Task: estimate the r2SCAN result for rhombohedral CoNi₃As₈ (R-3).
Answer: atomic volume 15.8 Å^3/atom

Task: estimate the HSE06+D3 result for K7AsS2 (Pnma).
Answer: atomic volume 30.9 Å^3/atom

Q: What does r2SCAN give for orthorhombic LaNiGa₇ (Cmcm)?
A: The atomic volume is 18.1 Å^3/atom.

Task: estimate the r2SCAN result for CsCl-type TiRe.
Answer: atomic volume 14.9 Å^3/atom
Experimentally, TiRe (Pm-3m) has a volume of 14.95 Å³/atom (diffraction).

Task: estimate the r2SCAN result for CaPd9Hg2 (I4/mmm).
Answer: atomic volume 16.5 Å^3/atom

Q: What does HSE06 give for triclinic Bi₄Ge₄O₁₀(BO₄)(AsO₄) (P-1)?
A: The atomic volume is 14.7 Å^3/atom.

Q: What does r2SCAN give for triclinic ordered NbSe₁.₅S₁.₅ (P-1)?
A: The atomic volume is 21.8 Å^3/atom.

Task: estimate the r2SCAN+rVV10 result for trigonal Zr₂N₂Po (P-3m1).
Answer: atomic volume 17.3 Å^3/atom

Task: estimate the r2SCAN result for Ir3Pt5P3 (Pmmm).
Answer: atomic volume 14.9 Å^3/atom

Task: estimate the r2SCAN result for monoclinic Li₄Ca₃Ge₂N₆ (C2/m).
Answer: atomic volume 11.7 Å^3/atom

Q: What does r2SCAN give for Pt2Al (Pnma)?
A: The atomic volume is 14.6 Å^3/atom.

Q: What does r2SCAN give for tetragonal Ir₂AlSi (P4/mmm)?
A: The atomic volume is 13.4 Å^3/atom.

Task: estimate the r2SCAN result for tetragonal Sc₃Rh₂Pt₇ (P4/mmm).
Answer: atomic volume 15.5 Å^3/atom

Task: estimate the r2SCAN result for triclinic CsSbSe₂ (P-1) (ISPIN = 1).
Answer: atomic volume 41.3 Å^3/atom
Experimentally, CsSbSe2 (P21/c) has a volume of 35.65 Å³/atom (diffraction).

Task: estimate the r2SCAN result for tetragonal NbGeSb (P4/nmm).
Answer: atomic volume 19.1 Å^3/atom

Task: estimate the r2SCAN result for triclinic MoSn₁₅Ge₃₁Si₁₆N (P1).
Answer: atomic volume 24.0 Å^3/atom

Q: What does r2SCAN+U give for orthorhombic FeNbO₄ (iron(III) niobate) (Pmma)?
A: The atomic volume is 12.5 Å^3/atom.
In the lab, FeNbO4 (P2/c) shows a volume of 10.82 Å³/atom (diffraction).

Q: What does r2SCAN give for cubic Ra₂MgWO₆ (Fm-3m)?
A: The atomic volume is 14.0 Å^3/atom.

Q: What does r2SCAN give for tetragonal LaNiAsO (P4/nmm)?
A: The atomic volume is 17.4 Å^3/atom.

Task: estimate the vdW-DF-cx result for orthorhombic ordered BiSe₀.₅S₁.₅ (Cmc2₁).
Answer: atomic volume 24.5 Å^3/atom

Task: estimate the r2SCAN result for trigonal In₂Ti₄N₃ (P-3m1).
Answer: atomic volume 13.1 Å^3/atom

Q: What does r2SCAN+rVV10 give for orthorhombic LiGaSn₂O₆ (Pnn2)?
A: The atomic volume is 11.0 Å^3/atom.

Q: What does r2SCAN give for orthorhombic CaGe₂O₅?
A: The atomic volume is 10.8 Å^3/atom.
In experiments on CaGe2O5 (P1), the volume is 11.28 Å³/atom (diffraction).

Task: estimate the r2SCAN+rVV10 result for monoclinic GaTi₂VO₈ (Pc).
Answer: atomic volume 9.9 Å^3/atom